Mg2Si (Fm-3m), +1.6% [111] uniaxial strain by r2SCAN -> a-axis length 6.351 Å, ρ_calc 1.989 g/cm^3, mean nearest-neighbour (NN) spacing 2.740 Å, min. Si–1NN distance 2.740 Å, d_max from Si to its first coordination shell 2.780 Å, average transverse strain -0.253 % [measured: unstrained Mg2Si (Fm-3m): density 1.94 g/cm³ (300 K); unstrained Mg2Si (cubic, Fm-3m): a = 6.403 Å]
TiCo3Ni5 (Imm2) by SevenNet-l3i5 (machine-learned potential) -> heat of formation -0.16 eV per atom
MoWCr4 (Pmma) by r2SCAN -> calculated Eg 0.00 eV
C7H8S (P21), under 6 GPa by HSE06+D3 -> calculated lowest direct band-gap energy E_dir 4.444 eV
Mn3WO6 (R-3), -1.5% uniaxial strain along [11-20] by TASK (remark: not the ground state) -> max. atomic spin moment ms 4.595 Bohr magnetons [measured: unstrained Mn3WO6 (Ni3TeO6-type, R3): ordered moment 4.4 μB (for Mn, 5 K, neutron powder diffraction)]
HfAgSi2 (P4/nmm), keeping the HfCuSi2 lattice by SevenNet-l3i5 (machine-learned potential) -> elastic constant C44 59.20 GPa, isotropic Poisson ratio (VRH) 0.370, speed of sound (longitudinal, polycrystalline) 5.585 km/s, polycrystalline transverse sound velocity 2.536 km/s, Debye temperature (elastic) 343.1 K
L21 MnCo2Al by optB88-vdW -> elastic constant C12 159.0 GPa, elastic constant C44 148.0 GPa, max. atomic spin moment ms 2.621 Bohr magnetons, isotropic Poisson ratio (VRH) 0.281, speed of sound (longitudinal, polycrystalline) 6.761 km/s, polycrystalline transverse sound velocity 3.730 km/s
C14H12Cl6Si2 (P-1), under 1 GPa by rVV10 (remark: doubtful: the cell isn't fully relaxed) -> average volume per atom 12.3 A^3/atom [measured: C14H12Cl6Si2 (P-1) at ambient pressure: volume 13.78 Å³/atom (293 K, diffraction)]
Mg3Hg5S7Se (P3m1) by PET-OMat-S (machine-learned potential) -> average volume per atom 25.9 A^3/atom
Ni10SnSiSe4 (Cmmm), -2.4% [001] uniaxial strain, lateral dimensions fixed by r2SCAN+rVV10 -> mean nearest-neighbour (NN) spacing 2.358 Å, min. Ni–1NN distance 2.312 Å, d_max from Ni to its first coordination shell 2.651 Å
Mn2Fe3Al (P4/mmm) by PBEsol -> average volume per atom 11.0 A^3/atom
GdBi2O4Cl (P4/mmm), -3% equibiaxial strain in (001), other strain components zero by HSE06 -> max. atomic spin moment ms 6.888 Bohr magnetons, E_strain 26.93 meV/atom, average in-plane stress (tensile positive) -9.007 GPa
V2Sn3Se10 (P-3m1) by r2SCAN -> net magnetic moment μ 0.14 μ_B/atom
Cs2GaH4F (P4/mmm) by PBEsol -> electron band mass 0.46 m0
NaAlSi (P4/nmm), -1% biaxial strain in the (001) plane by PBEsol+D3(BJ) -> average volume per atom 19.3 A^3/atom [measured: unstrained NaAlSi (P4/nmm): volume 21.03 Å³/atom (diffraction)]
MgLuPd4In2 (R-3m) by PBEsol+SOC -> N(E) within ~0.2 eV of EF 0.372 states/eV per atom
Cd3MgS2Te2 (Pmm2) by PET-MAD-S 1.6 (machine-learned potential) -> bulk modulus K 47 GPa
Pt5PbP (P4/mmm), -2.4% biaxial strain in the (110) plane by rev-vdW-DF2 -> N(E) within ~0.2 eV of EF 0.421 states/eV per atom
Ta3VNi2 (Fmm2) by PET-OMat-S (machine-learned potential) -> average volume per atom 15.0 A^3/atom
Li2PbSnO4 (P-6m2) by r2SCAN -> average volume per atom 14.4 A^3/atom
Hg2Be2S3Te (Cm) by r2SCAN -> average volume per atom 21.9 A^3/atom
InScAl2N4 (I-4m2), keeping the YScAl2N4 lattice by r2SCAN -> electron band mass 0.21 m0
L12 TiAl3 (Pm-3m) by LDA -> N(E) within ~0.2 eV of EF 0.584 states/eV per atom, average Fermi velocity 5.127 10⁵ m/s, shear modulus (VRH average) 78.66 GPa, Hill-averaged Young's modulus 193.1 GPa, elastic constant C11 207.8 GPa, elastic constant C12 73.11 GPa [measured: TiAl3 (tI8, I4/mmm): shear modulus 93 GPa (polycrystal, average of single-crystal constants); TiAl3 (I4/mmm): Young's modulus 215 GPa]
VPd5As (P4/mmm) by PBEsol -> heat of formation -0.31 eV per atom